{"formula": "AgGa₂Mg₆", "sg": "P6̄2m", "xc": "GGA-PBEsol", "density of electronic states g(E) within roughly 0.2 eV on either side of the Fermi level [states/eV per atom]": 0.375}
{"formula": "Sc2ZnAl", "sg": "P4/mmm", "xc": "r²SCAN", "ρ_calc [g/cm³]": 4.013, "mean nearest-neighbour distance [angstrom]": 2.888, "a-axis length [angstrom]": 3.333, "cell length c [angstrom]": 6.790, "mean distance d_avg of the 12 nearest atoms from the Sc site [angstrom]": 3.043}
{"formula": "CsH₅KP", "sg": "Cm", "xc": "HSE", "volume per atom [Å³ per atom]": 20.7}
{"formula": "In₂O₆Sr₃", "sg": "I4/mmm", "case": "(001) biaxial strain, ε∥ = +1.5%, ε⊥ = 0", "xc": "GGA-PBEsol", "electron effective mass [m_e]": 0.28}
{"formula": "Zr2Zn3Ga", "sg": "Fmmm", "xc": "r²SCAN", "volume per atom [Å³ per atom]": 17.1}
{"formula": "Ca₂CuO₈PbSi₂", "sg": "P3̄m1", "xc": "r²SCAN", "calculated band gap [eV]": 0.00}
{"formula": "SnTi₃", "sg": "Pm3̄m", "case": "-0.8% equibiaxial strain in (001)", "xc": "r²SCAN", "remark": "doubtful: the average over energy may be far from the value at the Fermi level itself, and can even change the other way", "density of electronic states g(E) within roughly 0.2 eV on either side of the Fermi level [states/eV per atom]": 1.213}
{"formula": "ZrB₁₂ (zirconium dodecaboride)", "sg": "Fm3̄m", "case": "-1% equibiaxial strain in (001)", "xc": "r²SCAN", "volume per atom [Å³ per atom]": 7.7, "experimental value": "unstrained ZrB12 (Fm-3m): volume = 7.81 Å³/atom (140 K, diffraction)"}
{"formula": "Ag₄Ga₄S₆SeTe", "sg": "P1", "xc": "GGA-PBEsol", "formation enthalpy [eV per atom]": -0.46}
{"formula": "CoNiPd₂", "sg": "P6̄m2", "xc": "SOGGA", "net spin moment [μB per atom]": 0.82}
{"formula": "Co₂GeNb₂Si", "sg": "P4̄m2", "case": "under uniaxial strain of +2.4% in the [001] direction, other dimensions fixed", "xc": "HSE", "calculated band gap [eV]": 1.61}
{"formula": "NbO₈TaY₂", "sg": "P2", "xc": "SevenNet-l3i5 (machine-learned potential)", "arithmetic mean of the Voigt and Reuss shear moduli [GPa]": 61.75, "Hill-averaged Young's modulus [GPa]": 160.5, "νH": 0.300, "isotropic aggregate VP [km s⁻¹]": 5.839, "transverse wave speed cT in a polycrystalline solid [km s⁻¹]": 3.123, "θD from the mean sound velocity [K]": 445.5}